First-principles data

Calculations on BaGa2H2 (P-3m1) (+3% uniaxial strain parallel to [0001]) with vdW-DF-cx yield a volume per atom of 17 Å3/atom. Experimentally, unstrained BaGa2H2 (P-3m1) has a volume of 17.40 Å³/atom (diffraction).

Calculations on marcasite-type iron diselenide with GGA-PBEsol (remark: doubtful) yield a volume per atom of 16 Å3/atom. Experimentally, FeSe2 (Pnnm) has a volume of 16.52 Å³/atom (198 K, diffraction).

Calculations on ScInO3 (R3c) (under biaxial strain of +0.5% in the (10-10) plane) with r²SCAN yield a volume per atom of 12 Å3/atom.

With GGA-PBE, we obtain for CsCl-type TiFe a volume per atom of 13 Å3/atom. When TiFe (Pm-3m) is measured, the volume is 13.18 Å³/atom (diffraction).

With GGA-PBE, we obtain for ordered Sr0.5Ca0.5CO3 (Pmc21) (under biaxial strain of +2.25% in the (001) plane) a volume per atom of 13 Å3/atom. Experiment gives unstrained Sr0.5Ca0.5CO3 (Pmc21) a volume of 12.24 Å³/atom (diffraction).

Calculations on NbTa5IrPt (Pmm2) (under biaxial strain of -1% in the (100) plane) with r²SCAN yield a volume per atom of 17 Å3/atom.

With PBE+D3(BJ), we obtain for ordered Ba0.5Sr0.5O10 (P422) (-2% uniaxial strain parallel to [110]) a volume per atom of 14 Å3/atom.

Calculations on tungsten monophosphide (P-6m2) with vdW-DF-C09 yield a volume per atom of 14 Å3/atom. Experimentally, WP (Pnma) has a volume of 14.39 Å³/atom (diffraction).

Calculations on ordered Mg0.25Cd0.25Zn0.5Te (P3m1) with GGA-PBE yield a volume per atom of 32 Å3/atom.

With vdW-DF-cx, we obtain for hcp Zn (P63/mmc) (at 4 GPa) a volume per atom of 13 Å3/atom. As measured, Zn (P63/mmc) at ambient pressure has a volume of 15.21 Å³/atom (diffraction).

With PET-OMAD-S (machine-learned potential), we obtain for Ta2Zr2C3Si (R3m) a volume per atom of 13 Å3/atom.

With GGA-PBEsol, we obtain for Zr4Nb2CN5 (Pm) (under biaxial strain of +1% in the (100) plane) a volume per atom of 12 Å3/atom.